Simulation summary

Crystal & Symmetry & Case & Theory & Average volume per atom [Å³/atom] & experiment \\
\hline
AlBP2 & P-4m2 & - & PBE+D3(BJ) & 15.6 & - \\
SrAlGeH & P3m1, no. 156 & +2% (0001) biaxial strain & PBEsol & 19.2 & - \\
beta-CuI & P6$_3$mc, no. 186 & - & PBE & 28.5 & volume = 28.51 Å³/atom (diffraction) \\
zinc blende CdSe & - & under 4 GPa pressure & PBEsol & 26.3 & CdSe (P63mc) at ambient pressure: volume = 28.05 Å³/atom (diffraction) \\
MoP & P-6m2, no. 187 & - & PET-OMAD-S (machine-learned potential) & 14.1 & volume = 14.35 Å³/atom (diffraction) \\
rhombohedral Sb & - & - & PBE+D4 & 29.7 & volume = 30.14 Å³/atom (diffraction) \\
AlB2-type ScB$_2$ & - & under 3 GPa pressure & PBEsol & 9.7 & ScB2 (P6/mmm) at ambient pressure: volume = 10.08 Å³/atom (diffraction) \\
Cs$_2$NaBiCl$_6$ & Fm-3m, no. 225 & - & PET-OMat-S+D3(BJ) (machine-learned potential) & 32.1 & volume = 31.87 Å³/atom (298 K, diffraction) \\
Hf2CP & R-3m & - & MACE-MPA-0 (machine-learned potential) & 15.0 & - \\
AlSb & - & under 8 GPa pressure & PBEsol & 26.0 & AlSb (F-43m) at ambient pressure: volume = 28.86 Å³/atom (diffraction) \\
InAlPAs & P3m1, no. 156 & - & GFN1-xTB (tight binding) & 23.7 & - \\
α-Ti & P63/mmc & at 4.5 GPa & GFN1-xTB (tight binding) & 17.8 & Ti (P63/mmc) at ambient pressure: volume = 17.66 Å³/atom (diffraction) \\
IrRhAl$_2$ & P3m1, no. 156 & - & PBEsol & 14.3 & - \\
LuNi$_2$ Laves phase & Fd-3m, no. 227 & - & r2SCAN & 14.3 & volume = 14.69 Å³/atom (diffraction) \\
hexagonal WC & - & +1.2% [0001] uniaxial strain & PBE & 10.6 & unstrained WC (P-6m2): volume = 10.38 Å³/atom (300 K, diffraction) \\
MgZnTe2 & R3m & - & PBE & 31.9 & - \\
TiNi & P4/nmm & - & PBEsol & 13.2 & TiNi (P21/m): volume = 13.73 Å³/atom (diffraction) \\
TaNbGe$_2$ & P-6m2, no. 187 & - & r2SCAN & 21.9 & - \\
loellingite FeAs$_2$ & - & under 10 GPa pressure & PET-OMAD-S (machine-learned potential) & 13.9 & FeAs2 (Pnnm) at ambient pressure: volume = 15.23 Å³/atom (diffraction) \\
rock-salt ScSe & Fm-3m & - & r²SCAN+rVV10 & 20.3 & volume = 20.09 Å³/atom (diffraction) \\
Pd$_2$In$_3$ & P-3m1, no. 164 & - & r2SCAN & 20.0 & - \\
MgZnO2 & P-4m2 & +2% biaxial strain in the (100) plane & PBEsol & 12.1 & - \\
2H-Si & - & - & SCC-DFTB (tight binding) & 20.4 & Si (Fd-3m): volume = 20.02 Å³/atom (298 K, diffraction) \\
C15 YAl$_2$ & - & - & WC & 19.9 & - \\
HgZnSe2 & R3m & - & PBE & 27.0 & - \\
AgLa & Pm-3m, no. 221 & - & PBEsol & 26.4 & volume = 26.58 Å³/atom (diffraction) \\
NaH & Fm-3m & - & PBEsol & 13.7 & volume = 14.53 Å³/atom (diffraction) \\
Ge & - & +1.5% (001) biaxial strain & GFN1-xTB (tight binding) & 24.7 & unstrained Ge (Fd-3m): volume = 22.64 Å³/atom (298 K, diffraction) \\
Ge$_2$SiC & P-4m2, no. 115 & -2% [001] uniaxial strain & PET-MAD-S 1.6 (machine-learned potential) & 16.2 & - \\
C15 Pt$_2$La & - & - & r2SCAN & 20.0 & volume = 19.58 Å³/atom (diffraction) \\
Al$_3$InSb$_4$ & P-43m, no. 215 & - & PET-OMAD-S (machine-learned potential) & 30.3 & - \\
AgCuAl & F-43m, no. 216 & - & PBE & 17.4 & - \\